Cd<sub>2</sub>Hg<sub>2</sub>Se<sub>5</sub>Zn (space group Cm), (001) plane strained biaxially by +1.5%, remaining dimensions unchanged | LC-ωPBE | calculated energy band gap: 5.28 eV
CaGeHfO<sub>5</sub> (space group C2/c), (001) biaxial strain, ε = +1% | DFT (r2SCAN) | calculated energy band gap: 4.43 eV
Pt<sub>5</sub>Si (space group P-1) | DFT (r2SCAN) | calculated energy band gap: 0.00 eV
Mo<sub>6</sub>TiV<sub>4</sub>Zr (space group C2/m) | hybrid DFT (HSE06) | calculated energy band gap: 0.00 eV
Al<sub>2</sub>AsO<sub>8</sub>Ta (space group Cmmm) | hybrid DFT (HSE06) | calculated energy band gap: 3.02 eV
Al<sub>2</sub>Nb<sub>2</sub>Ti (space group P4/mbm) | SCAN | calculated energy band gap: 0.00 eV
Cs<sub>2</sub>F<sub>6</sub>RbRh (space group R-3), strained +1.5% in shear between [11-20] and [0001] | DD-r²SCANH | calculated energy band gap: 8.05 eV
MgO<sub>2</sub>Zn (space group P3m1), (0001) biaxial strain, ε = -1% | r²SCAN0 | calculated energy band gap: 4.36 eV [expt.: Mg0.5Zn0.5O (alloy): band gap = 4.5 eV (film, metastable solid solution)]
LiSe<sub>2</sub>Y (space group P4/mmm), cell parameters taken from LiYS<sub>2</sub> | vdW-DF-cx | calculated energy band gap: 0.00 eV
NbRh<sub>3</sub> (space group Pm-3m) | GW (G0W0@PBE) | calculated energy band gap: 0.00 eV
Hg<sub>2</sub>Se<sub>3</sub>TeZn<sub>2</sub> (space group Cm) | PBEsol+D3(BJ) | calculated energy band gap: 0.00 eV
C<sub>3</sub>Hf<sub>2</sub>Ta (space group P-3m1) | DFT (LDA) | calculated energy band gap: 0.00 eV
PTeY<sub>2</sub> (space group C2/m) | DFT (PBEsol) | calculated energy band gap: 0.00 eV
CaAu2In (space group I4/mmm) | hybrid DFT (HSE06) | calculated energy band gap: 0.00 eV
NbV2Al3 (space group C2/m) | DFT (PBEsol) | calculated energy band gap: 0.00 eV
AlCV<sub>2</sub> (space group R-3m) | DFT (PBEsol) | calculated energy band gap: 0.00 eV [expt.: AlCV2 (MAX phase, P63/mmc): band gap = 0 eV (a metal, no gap)]
Au<sub>2</sub>Ba<sub>4</sub>OS<sub>7</sub>Sr (space group Cm), (100) biaxial strain, ε = -1.5% | mBEEF | calculated energy band gap: 0.77 eV
Al<sub>3</sub>Bi<sub>2</sub>GaN<sub>2</sub> (space group Cmm2), cell parameters taken from GaAl<sub>3</sub>N<sub>2</sub>Sb<sub>2</sub> | MN15-L | calculated energy band gap: 0.00 eV
InTi<sub>4</sub> (space group Immm) | HSE12 | calculated energy band gap: 0.00 eV
CaSrMgMoO6 (space group F-43m) | r²SCANh | calculated energy band gap: 3.21 eV
AuInTi (space group F-43m), (001) biaxial strain, ε = +3% | hybrid DFT (HSE06) | calculated energy band gap: 0.56 eV
F<sub>5</sub>KNaORbTi (space group Imm2) | r²SCANh | calculated energy band gap: 5.57 eV
AgPtZn<sub>2</sub> (space group Fm-3m) | N12 | calculated energy band gap: 0.00 eV
Al<sub>3</sub>GaN<sub>4</sub> (space group P3m1), ε_[0001] = +1.5%, uniaxial | hybrid DFT (HSE06) | calculated energy band gap: 4.56 eV [expt.: Al0.75Ga0.25N (alloy, wurtzite, P63mc): band gap = 5.25 eV (film, 300 K, deep-UV photoluminescence)]
BrCl<sub>3</sub>Cs<sub>2</sub>I<sub>2</sub>Pb<sub>2</sub> (space group Amm2), strained +3.6% in shear between [100] and [001] | hybrid DFT (HSE06) | calculated energy band gap: 2.38 eV
GaHfRu<sub>2</sub> (space group P4/mmm) | hybrid DFT (HSE06) | calculated energy band gap: 0.00 eV
BaSrHf2O6 (space group Imm2) | HISS | calculated energy band gap: 6.33 eV
NBT (space group P4mm) | hybrid DFT (HSE06) | calculated energy band gap: 3.90 eV [expt.: Bi0.5Na0.5TiO3 (rhombohedral perovskite, R3c): band gap = 3.3 eV]
Ba<sub>6</sub>S<sub>2</sub>SeTe<sub>3</sub> (space group C2) | hybrid DFT (HSE06) | calculated energy band gap: 2.34 eV
tetragonal ordered In0.5Al0.25Ga0.25Se (space group I-42m, #121), fixed In2AlGaTe4 cell | hybrid DFT (HSE06) | calculated energy band gap: 0.80 eV
Cu<sub>5</sub>SbTi (space group P4/mmm) | hybrid DFT (HSE06) | calculated energy band gap: 0.00 eV
Ge<sub>5</sub>Se<sub>5</sub>SnTe (space group P3m1), at a pressure of 1.5 GPa | hybrid DFT (HSE06) | calculated energy band gap: 0.58 eV